DFT results

Task: estimate the r2SCAN-L result for tetragonal Zr$_{3}$RuCd$_{2}$ in P4/mmm.
Answer: enthalpy of formation -0.24 eV per atom

Q: What does PET-OMat-S (machine-learned potential) give for trigonal Bi$_{3}$Sb$_{2}$Te in P$\bar{3}$m1 (remark: doubtful: it relaxed to a cell whose proportions differ from the given one's by over 8%)?
A: The enthalpy of formation is 0.00 eV per atom.

Task: estimate the GGA-PBEsol result for orthorhombic TaV$_{2}$Mn in Immm.
Answer: enthalpy of formation -0.14 eV per atom

Q: What does LDA give for RbCrF6 in R-3 (remark: doubtful: it includes the strain energy of another functional's geometry)?
A: The enthalpy of formation is -2.66 eV per atom.

Task: estimate the LDA result for tetragonal Hf$_{3}$TiPd$_{2}$ in P4mm.
Answer: enthalpy of formation -0.51 eV per atom

Q: What does PET-OMAD-S (machine-learned potential) give for orthorhombic CaAg in Cmcm?
A: The enthalpy of formation is -0.31 eV per atom.
Measurements on it find a formation enthalpy of -56 kJ/mol, or -0.2902 eV/atom (alpha-TlI type, solution calorimetry).

Task: estimate the r²SCAN result for kesterite-type Cu2ZnGeS4.
Answer: enthalpy of formation -0.58 eV per atom

Task: estimate the GGA-PBEsol result for rhombohedral Sc$_{2}$IrNi$_{3}$ in R$\bar{3}$m.
Answer: enthalpy of formation -0.64 eV per atom

Q: What does r²SCAN give for orthorhombic InAl$_{4}$P$_{5}$ in Imm2?
A: The enthalpy of formation is -0.67 eV per atom.

Q: What does rMS-RPBEl give for trigonal Al$_{2}$BP$_{2}$As in P3m1?
A: The enthalpy of formation is -0.34 eV per atom.

Q: What does GGA-PBEsol give for AuPt2Zn in I-4m2?
A: The enthalpy of formation is -0.19 eV per atom.

Q: What does LDA give for tetragonal Ni$_{2}$CuIn in P4/mmm?
A: The enthalpy of formation is -0.11 eV per atom.

Task: estimate the r²SCAN result for tetragonal CrCo$_{8}$ in I4/mmm (remark: doubtful: the cell isn't fully relaxed).
Answer: enthalpy of formation 0.11 eV per atom

Task: estimate the optPBE-vdW result for trigonal W$_{3}$S$_{5}$Se in P3m1.
Answer: enthalpy of formation -0.87 eV per atom

Task: estimate the LDA result for Ca4BiSeSI in I-4m2.
Answer: enthalpy of formation -1.72 eV per atom

Task: estimate the r2SCAN+rVV10 result for hexagonal Ba$_{2}$NiCuAs$_{2}$ in P$\bar{6}$m2.
Answer: enthalpy of formation -0.86 eV per atom